At the PBEsol level, Au₆GeSn in #25 (-2.4% (001) biaxial strain) shows a lattice constant a of 4.725 Å, a lattice constant b of 5.763 Å, a lattice constant c of 5.189 Å, a density of 16.14 g/cm³, a mean distance to the nearest neighbour of 2.862 Å and a shortest distance from Sn to its first shell of neighbours of 2.881 Å.
At the r2SCAN+rVV10 level, NbSi₄V in #22 (at p = 2.5 GPa) shows a density of states within about 0.2 eV of the Fermi level of 0.363 states/eV per atom.
At the MACE-MPA-0 (machine-learned potential) level, SeSn₂Te in #123 (constrained to the Ge₂SeTe lattice) shows a lowest optical phonon at the zone centre (negative if imaginary) of 27.95 cm⁻¹.
According to HSE06@PBE, antifluorite Be₂C (+2.4% biaxial (110) strain at constant perpendicular cell length) has a calculated smallest direct gap of 4.623 eV.
At the PBE level, Mn₃Zn in #139 shows a density of states within about 0.2 eV of the Fermi level of 0.894 states/eV per atom, a mean Fermi velocity of 3.021 10⁵ m/s, a spin polarisation near the Fermi level of -35.77 % and a largest spin moment on one atom of 2.421 μB.
According to r2SCAN+rVV10, GeH in P-3m1 has an elastic constant C33 of 16.66 GPa and an elastic constant C44 of 10.09 GPa.
At the PET-MAD-S 1.6 (machine-learned potential) level, IrPtW₂ in #25 shows a shear modulus (Hill average) of 146.9 GPa, a Young's modulus (Hill average) of 374.0 GPa, a Poisson's ratio (Hill average) of 0.273, a longitudinal speed of sound in a polycrystal of 4.759 km/s, a transverse speed of sound in a polycrystal of 2.659 km/s and an elastic Debye temperature of 356.7 K.
At the PBEsol level, Ga3N2As in Imm2 shows a density of 5.985 g/cm³, a mean distance to the nearest neighbour of 2.035 Å, a lattice constant a of 3.431 Å, a lattice constant b of 10.38 Å, a lattice constant c of 4.863 Å and a mean distance from the N site to its 4 nearest neighbours of 1.999 Å.
At the PBEsol level, As₂FePdSe₂ in #4 (at p = 10 GPa) shows a lattice constant a of 5.726 Å, a lattice constant b of 5.724 Å, a lattice constant c of 5.744 Å, a density of 8.291 g/cm³, a mean distance to the nearest neighbour of 2.308 Å and a shortest distance from Fe to its first shell of neighbours of 2.256 Å.
At the r²SCAN level, HfO₆Pb₂Zr in #107 (+2% (110) biaxial strain) shows a lattice constant a of 5.856 Å, a lattice constant c of 8.621 Å, a density of 8.768 g/cm³, a mean distance to the nearest neighbour of 2.132 Å, a shortest distance from Hf to its first shell of neighbours of 1.967 Å and a longest distance from Hf to its first shell of neighbours of 2.318 Å.
At the PET-OMat-S (machine-learned potential) level, Cd₂SSe in #156 (remark: without LO-TO splitting) shows a highest zone-center phonon frequency of 247 cm⁻¹.
At the PBEsol level, C₄Si₃Sn in #156 shows a bulk modulus of 193 GPa.
According to SevenNet-l3i5 (machine-learned potential), As₃BiGa₄ in #115 has a volume of 26.0 Å³ per atom.
According to PBEsol, Cs₄PdPt in #166 has a mean electron effective mass of 0.52 electron masses.
According to PBEsol, CoFe₄Ni₄Pt in #6 (+1.5% (001) biaxial strain) has a net magnetic moment of 1.56 μB per atom.
At the PBE level, GeO₆SiZr in #3 shows a volume of 18.6 Å³ per atom.
According to r²SCAN, C₂HfNb in #166 has a density of states within about 0.4 eV of the Fermi level of 0.295 states/eV per atom.
According to PBEsol, LuCd in Pm-3m (on the lattice of SmCd) has a mean distance to the nearest neighbour of 3.302 Å and a mean distance from the Lu site to its 8 nearest neighbours of 3.302 Å.
At the PBE level, CoPd₃Si₈ in #166 shows a formation energy of -0.26 eV per atom.
According to MACE-MPA-0 (machine-learned potential), Au₂CaSe₄Zr in #119 has a formation energy of -0.81 eV per atom.
At the WC level, AsBInSb in #25 shows a density of states at the Fermi level of 0.520 states/eV per atom and a mean Fermi velocity of 5.977 10⁵ m/s.
According to r²SCAN, Ti in #225 has a volume of 17.4 Å³ per atom. In experiments on Ti (P63/mmc), the volume is 17.66 Å³/atom (diffraction).
According to PBE, TaSiC2 in P3m1 has a formation energy of -0.05 eV per atom.
According to PET-OMAD-S (machine-learned potential), Al₅GaP₆ in #6 has a volume of 20.4 Å³ per atom.
According to PET-OMat-S (machine-learned potential), wurtzite ZnTe in P63mc (+1.6% biaxial strain in the (0001) plane) has an energy relative to the unstrained cell of 4.293 meV/atom and a mean in-plane stress, positive in tension of 1.437 GPa.
At the r²SCAN level, GaIn₂P₃ in #44 (-0.8% uniaxial strain parallel to [001]) (remark: without LO-TO splitting) shows a highest zone-center phonon frequency of 367 cm⁻¹.
At the PBEsol level, Hg₄S₃Te in #115 (ordered Pmm2 structure) shows a calculated band gap of 0.00 eV.
At the LDA level, GeSb2Se4 in I-4m2 (at 1 GPa) shows a volume of 24.6 Å³ per atom.
At the PBEsol level, Hf₂O₈TiZr in #3 (-2% (001) biaxial strain) (remark: doubtful) shows an energy relative to the unstrained cell of 9.332 meV/atom.
At the r2SCAN+rVV10 level, AlI₂Pb₂Pt₃ in #44 (remark: doubtful: it includes the strain energy of another functional's geometry) shows a formation energy of -0.27 eV per atom.
At the PBEsol level, CrNbSe₂ in #187 (+2% biaxial (101̄0) strain at constant perpendicular cell length) (remark: not the ground state; doubtful) shows a net magnetic moment of 1.07 μB per atom.
At the PBE level, HgMgSe₂ in #160 (-0.8% (0001) biaxial strain) shows a lowest optical phonon at the zone centre (negative if imaginary) of 32.86 cm⁻¹.